DFT results

When CuGa3P2Se2 in P-4m2 is calculated with DFT-LDA, the bulk modulus B0 is 86 GPa.
When Mo2SSe2Te in P3m1 (on the lattice of Hf2SSe2Te) is calculated with SCAN+rVV10, the DOS near EF (about ±0.2 eV) is 0.660 states/eV per atom, the spin polarisation of the electronic states near the Fermi level is 98.53 % and the maximum local spin moment is 2.084 μ_B.
We ran OFR2 on MgLaAgSi2 in F222 and found that its DOS near EF (about ±0.4 eV) is 0.384 states/eV per atom.
When LaTiNi2Ge2 in P-3m1 is calculated with r2SCAN meta-GGA, the 300 K lattice-scattering resistivity in the basal plane is 45.73 μΩ·cm, the 300 K lattice-scattering resistivity along c is 50.41 μΩ·cm, the λ is 0.441 and the electron mean free path λ (300 K) is 3.922 nm.
When ScY2AlN4 in P2/m is calculated with TASK, the theoretical minimum direct energy gap is 1.159 eV.
We ran v2-sregTM on MnAl2 in P4/mmm (on the lattice of MnGa2) and found that its net spin moment is 0.51 μB per atom.
When SnSi3Ge4 in P3m1 (at 1.5 GPa) is calculated with MS-PBEl, the mean atomic volume is 22.8 Å3/atom.
When La2CrMoO8 in C2 (+3% uniaxial strain along [001], other dimensions held) is calculated with GGA-PBEsol, the frequency of the lowest Γ-point optical mode (negative values denote imaginary frequencies) is -28.26 cm-1.
When Ni3Zn3Al in R-3m is calculated with rev-vdW-DF2 (remark: doubtful), the DOS near EF (about ±0.2 eV) is 0.360 states/eV per atom.
When MgHgS2 in R-3m (+1% biaxial strain in the (0001) plane, other dimensions held) is calculated with GGA-PBEsol (remark: without LO-TO splitting), the ω_max(Γ) is 377 cm-1.
When H2HgF4 in C2/m is calculated with EV93, the theoretical minimum direct energy gap is 3.291 eV.
We ran PET-MAD-S 1.6 (machine-learned potential) on ZrAuZn4 in P6/mmm (+0.8% biaxial strain in the (11-20) plane) and found that its mean atomic volume is 16.0 Å3/atom.
When NaAlSe2 in P-3m1 is calculated with r2SCAN meta-GGA, the harmonic mean of the directional hole effective masses is 0.558 m_e.
In experiments on PbTe (Fm-3m), the static permittivity is 400. We ran DFT-LDA on rocksalt PbTe (remark: doubtful) and found that its static dielectric constant is 154.5.
We ran MACE-MPA-0 (machine-learned potential) on Al3B2P3As2 in R3m (+1.5% biaxial strain in the (0001) plane, other dimensions held) (remark: without LO-TO splitting) and found that its ω_max(Γ) is 548 cm-1.
When SnPb3C2Ge2 in Pmm2 (+0.8% biaxial strain in the (001) plane) is calculated with r²SCAN+SOC, the DOS near EF (about ±0.2 eV) is 0.238 states/eV per atom, the total energy per atom referenced to zero strain is 0.910 meV per atom and the mean in-plane stress (negative in compression) is 0.705 GPa.
We ran GGA-PBEsol on C7Si in R3m (remark: without LO-TO splitting) and found that its ω_max(Γ) is 1267 cm-1.
When Hf2CoCu in Fm-3m is calculated with GGA-PBEsol, the E_f is -0.24 eV atom⁻¹.
We ran PET-MAD-S 1.6 (machine-learned potential) on Ag8SF6 in R-3 (+1.5% biaxial strain in the (10-10) plane, other dimensions held) and found that its frequency of the lowest Γ-point optical mode (negative values denote imaginary frequencies) is 22.49 cm-1.
When Ga3AlSbAs3 in Amm2 is calculated with HSE06 hybrid DFT, the theoretical bandgap is 0.98 eV.
When TaZrSi in Fmmm is calculated with GGA-PBEsol (remark: doubtful: it relaxed to a cell whose proportions differ from the given one's by over 8%), the longitudinal wave velocity of the polycrystalline aggregate is 5.862 km/s, the aggregate shear-wave velocity VS is 3.492 km/s and the θD from elastic constants is 447.0 K.
When BaAl2Te4 in I422 is calculated with AM05 (remark: doubtful: it includes the strain energy of another functional's geometry), the E_f is -0.84 eV atom⁻¹.
When AgAlSe2 (chalcopyrite, I-42d) is measured, the band gap is 2.55 eV. We ran GGA-PBEsol on AgAlSe2 in P3m1 and found that its theoretical bandgap is 0.89 eV.
When K2PbGeBr6 in R3 (at 3 GPa) is calculated with HSE06 hybrid DFT (remark: without LO-TO splitting), the ω_max(Γ) is 176 cm-1.
We ran GGA-PBEsol on BaSrLa2Ag8 in Immm and found that its θD from elastic constants is 168.5 K.
When CdZn3O4 in P-4m2 is calculated with PET-OMat-S (machine-learned potential), the mean atomic volume is 13.4 Å3/atom.
We ran GGA-PBEsol on LaPt2Al in R-3m (remark: without LO-TO splitting) and found that its ω_max(Γ) is 319 cm-1.
When Ge5C in P21 (+3% uniaxial strain along [010]) is calculated with HSE06 hybrid DFT, the theoretical bandgap is 0.00 eV.
We ran GGA-PBEsol on V3MoSi2Ge2 in Pmm2 and found that its mean atomic volume is 13.8 Å3/atom.
When Ga8P7As in F-43m is calculated with PET-MAD-S 1.6+D3(BJ) (machine-learned potential), the E_f is -0.50 eV atom⁻¹.
In the lab, unstrained Ta2O5 (Pmmm) shows a volume of 12.73 Å³/atom (diffraction). When Ta2O5 in Pmmn (+0.8% biaxial strain in the (100) plane) is calculated with PET-OMAD-S (machine-learned potential), the mean atomic volume is 13.9 Å3/atom.
We ran HSE06 hybrid DFT on CoNiAg in Imm2 (on the lattice of CoNiCu) and found that its net spin moment is 0.96 μB per atom.